- rock-salt scandium nitride: GGA-PBEsol crystallographic density Dx 4.396 g/cm^3, average nearest-neighbor distance 2.233 Å, lattice parameter along the a axis 4.466 Å, avg. NN distance at the N site (6 neighbors) 2.233 Å [observed: density = 4.21 g/cm³ (cubic, theoretical density), a = 4.505 Å (NaCl type)]
- PbSrHf2O6 (P4/mmm): GGA-PBEsol crystallographic density Dx 9.002 g/cm^3, average nearest-neighbor distance 2.216 Å, lattice parameter along the a axis 4.100 Å, c lattice constant 8.205 Å, avg. NN distance at the Hf site (6 neighbors) 2.051 Å
- wurtzite copper(I) iodide (P6_3mc): r2SCAN+D3(BJ) crystallographic density Dx 5.928 g/cm^3, average nearest-neighbor distance 2.583 Å, lattice parameter along the a axis 4.211 Å, c lattice constant 6.950 Å, shortest Cu nearest-neighbor distance 2.583 Å [observed: a = 4.31 Å (hP4); CuI (F-43m): density = 5.65 g/cm³ (298 K)]
- 6R-CaGe2 (R-3m): GGA-PBEsol crystallographic density Dx 4.452 g/cm^3, average nearest-neighbor distance 2.691 Å, lattice parameter along the a axis 3.992 Å, c lattice constant 30.06 Å, avg. NN distance at the Ge site (3 neighbors) 2.540 Å [observed: a = 3.99, c = 30.645 Å (6-layer polytype, powder, X-ray diffraction)]
- Ba2BiTaO6 (P4/mmm): DFT-LDA crystallographic density Dx 8.232 g/cm^3, average nearest-neighbor distance 2.235 Å, lattice parameter along the a axis 4.242 Å, c lattice constant 8.526 Å, avg. NN distance at the Ba site (12 neighbors) 3.007 Å
- BeVN2 (P6_3/mmc): GGA-PBEsol crystallographic density Dx 4.896 g/cm^3, average nearest-neighbor distance 1.938 Å, lattice parameter along the a axis 2.720 Å, c lattice constant 9.316 Å, avg. NN distance at the V site (6 neighbors) 1.990 Å
- ordered YTa0.5Nb0.5O4 (Immm): r2SCAN meta-GGA crystallographic density Dx 6.045 g/cm^3, average nearest-neighbor distance 2.021 Å, lattice parameter along the a axis 6.460 Å, b 6.915 Å, c lattice constant 7.129 Å, avg. NN distance at the Y site (6 neighbors) 2.242 Å
- Pb2SnTiO6 (Amm2): GGA-PBE crystallographic density Dx 7.550 g/cm^3, average nearest-neighbor distance 2.037 Å, lattice parameter along the a axis 3.869 Å, b 7.762 Å, c lattice constant 9.916 Å, avg. NN distance at the Sn site (5 neighbors) 2.042 Å
- BAlAsSb (Pmm2): GGA-PBE crystallographic density Dx 4.585 g/cm^3, average nearest-neighbor distance 2.311 Å, lattice parameter along the a axis 3.829 Å, b 3.884 Å, c lattice constant 5.712 Å, avg. NN distance at the As site (2 neighbors) 2.232 Å
- YScInN3 (Imm2): r2SCAN meta-GGA crystallographic density Dx 6.205 g/cm^3, average nearest-neighbor distance 2.303 Å, lattice parameter along the a axis 3.327 Å, b 4.728 Å, c lattice constant 9.892 Å, avg. NN distance at the In site (6 neighbors) 2.369 Å
- Pt4IrAl3 (P3m1): GGA-PBEsol crystallographic density Dx 15.03 g/cm^3, average nearest-neighbor distance 2.547 Å, lattice parameter along the a axis 2.853 Å, c lattice constant 16.52 Å, avg. NN distance at the Ir site (12 neighbors) 2.773 Å
- PbHgZn3S5 (R3m): GGA-PBEsol crystallographic density Dx 5.565 g/cm^3, average nearest-neighbor distance 2.403 Å, lattice parameter along the a axis 3.910 Å, c lattice constant 51.66 Å, avg. NN distance at the Pb site (4 neighbors) 2.803 Å
- ordered Sc0.5In0.5N (R-3m): r2SCAN meta-GGA crystallographic density Dx 6.458 g/cm^3, average nearest-neighbor distance 2.278 Å
- PtCuAl3 (I4mm): GGA-PBEsol crystallographic density Dx 7.936 g/cm^3, average nearest-neighbor distance 2.623 Å, lattice parameter along the a axis 2.813 Å, c lattice constant 17.96 Å, avg. NN distance at the Pt site (13 neighbors) 2.775 Å
- α-manganese sulfide (Fm-3m): GGA-PBE (remark: not the ground state) crystallographic density Dx 4.282 g/cm^3 [observed: density = 4 g/cm³ (α, cubic, 298 K)]
- Pt2MnGa (Fm-3m): GGA-PBEsol crystallographic density Dx 14.82 g/cm^3, average nearest-neighbor distance 2.656 Å, lattice parameter along the a axis 6.134 Å, avg. NN distance at the Pt site (8 neighbors) 2.656 Å [observed: a = 6.16 Å (L21, 298 K)]
- Na2SeO4 (Fddd): GGA-PBE crystallographic density Dx 3.060 g/cm^3, average nearest-neighbor distance 1.875 Å, lattice parameter along the a axis 6.200 Å, b 10.35 Å, c lattice constant 12.78 Å, avg. NN distance at the Se site (4 neighbors) 1.678 Å [observed: density = 3.213 g/cm³ (orthorhombic), a = 6.099, b = 10.163, c = 12.59 Å (diffraction, on the paper's own axes)]
- Y4PN3 (Pm-3m): GGA-PBE crystallographic density Dx 5.258 g/cm^3, average nearest-neighbor distance 2.567 Å, lattice parameter along the a axis 5.134 Å, avg. NN distance at the N site (6 neighbors) 2.567 Å
- Sr2IrO4 (distrontium iridium tetroxide) (I4/mmm): GGA-PBEsol crystallographic density Dx 7.468 g/cm^3, average nearest-neighbor distance 2.109 Å, lattice parameter along the a axis 3.907 Å, c lattice constant 12.57 Å, avg. NN distance at the Ir site (6 neighbors) 1.986 Å [observed: a = 3.89, c = 12.92 Å (K2MgF4 type)]
- MgTa2O6 (magnesium tantalate) (P-42_1m): GGA-PBEsol crystallographic density Dx 7.709 g/cm^3, average nearest-neighbor distance 1.925 Å, lattice parameter along the a axis 4.714 Å, c lattice constant 9.349 Å
- Ba2CoS2Br2 (I4/mmm), alternating spin-up and spin-down (101) planes: GGA-PBE crystallographic density Dx 4.723 g/cm^3, average nearest-neighbor distance 2.795 Å
- ordered In0.5Ga0.5Sb (Ima2): GGA-PBE crystallographic density Dx 5.340 g/cm^3, average nearest-neighbor distance 2.744 Å, lattice parameter along the a axis 9.098 Å, b 9.108 Å, c lattice constant 12.85 Å
- TaVC2 (P4/mmm): GGA-PBE crystallographic density Dx 10.35 g/cm^3, average nearest-neighbor distance 2.166 Å, lattice parameter along the a axis 3.078 Å, c lattice constant 4.332 Å, avg. NN distance at the V site (6 neighbors) 2.173 Å
- TaMo2Co8Ni (Pmm2): GGA-PBE crystallographic density Dx 10.62 g/cm^3, average nearest-neighbor distance 2.522 Å, lattice parameter along the a axis 3.581 Å, b 3.623 Å, c lattice constant 10.88 Å, avg. NN distance at the Mo site (12 neighbors) 2.539 Å
- Cs2YAgCl6 (Fm-3m), (001) plane strained biaxially by -2%: GGA-PBEsol crystallographic density Dx 3.880 g/cm^3, average nearest-neighbor distance 2.806 Å, shortest Cl–X distance (X in the first shell) 2.582 Å, d_max from Cl to its first coordination shell 2.779 Å, εzz (z normal to the (001) plane) 2.037 %
- TaWSi2 (P4/mmm): GGA-PBE crystallographic density Dx 10.62 g/cm^3, average nearest-neighbor distance 2.539 Å, lattice parameter along the a axis 3.600 Å, c lattice constant 5.077 Å, avg. NN distance at the Si site (6 neighbors) 2.543 Å
- Cu2Ni3SbO8 (R-3m): GGA-PBEsol crystallographic density Dx 6.365 g/cm^3, average nearest-neighbor distance 1.960 Å, lattice parameter along the a axis 5.821 Å, c lattice constant 14.75 Å, avg. NN distance at the Cu site (4 neighbors) 1.976 Å
- Li2PbIn (Pmmm), P4/mmm order with 33% unlike pairs: GGA-PBE crystallographic density Dx 6.543 g/cm^3, average nearest-neighbor distance 3.013 Å
- VN (P63/mmc): r2SCAN meta-GGA crystallographic density Dx 6.255 g/cm^3, average nearest-neighbor distance 2.063 Å, lattice parameter along the a axis 2.749 Å, c lattice constant 5.268 Å, avg. NN distance at the V site (6 neighbors) 2.063 Å [observed: VN (cubic, Fm-3m): density = 6.04 g/cm³]
- HfSi7C8 (P3m1): DFT-LDA crystallographic density Dx 4.527 g/cm^3, average nearest-neighbor distance 1.898 Å, lattice parameter along the a axis 3.108 Å, c lattice constant 20.66 Å, avg. NN distance at the Hf site (4 neighbors) 2.086 Å
- ordered Ge0.5Si0.5O2 (P2/m): GGA-PBEsol crystallographic density Dx 5.281 g/cm^3, average nearest-neighbor distance 1.809 Å
- MnFeCoSn (F-43m), ε_[110] = -0.75%, uniaxial: GGA-PBEsol crystallographic density Dx 9.444 g/cm^3, average nearest-neighbor distance 2.537 Å, shortest Mn–X distance (X in the first shell) 2.536 Å, d_max from Mn to its first coordination shell 2.553 Å, average transverse strain 0.243 %